Computed values

| Formula | Space group | Functional | Remark | E_form [eV atom⁻¹] | experiment |
|---|---|---|---|---|---|
| orthorhombic ZnCd2O3 | No. 44 | PBE | - | -1.12 | - |
| cubic Si3Ge5 | No. 215 | PBE | - | 0.02 | - |
| orthorhombic FeVO2F2 | No. 26 | PBE+U | - | -2.48 | - |
| rhombohedral NbTaK2O6 | No. 160 | PBE | doubtful: it includes the strain energy of another functional's geometry | -2.61 | - |
| tetragonal AlGa2SbAs2 | No. 119 | LDA | - | -0.29 | - |
| cubic TiSrO3 | - | PBE | - | -3.14 | formation enthalpy = -1653 kJ/mol (perovskite, galvanic cell measurements) |
| tetragonal AlScBi2O6 | No. 123 | vdW-DF-cx | - | -2.39 | - |
| hexagonal CrHfN2 | No. 174 | PET-OMat-S (machine-learned potential) | not the ground state | -0.92 | - |
| orthorhombic MgPbSSe | No. 25 | PBEsol | - | -0.81 | - |
| tetragonal MoWO6 | No. 139 | PBEsol | - | -2.04 | - |
| rhombohedral Sn4SeTe3 | No. 166 | LAK | doubtful: it includes the strain energy of another functional's geometry | -0.10 | - |
| orthorhombic Ga2MgAs2 | No. 65 | PBE | doubtful: it includes the strain energy of another functional's geometry | 0.16 | - |
| orthorhombic MoPC | No. 25 | revTPSS | doubtful: it includes the strain energy of another functional's geometry | 0.62 | - |
| Zr2CN | P3m1 | RPBE | doubtful: it includes the strain energy of another functional's geometry | -1.30 | - |
| AlSn | P-6m2 | r²SCAN | doubtful: it includes the strain energy of another functional's geometry | 0.26 | - |
| trigonal YLa5O9 | No. 156 | MACE-MPA-0+D3(BJ) (machine-learned potential) | - | -3.68 | - |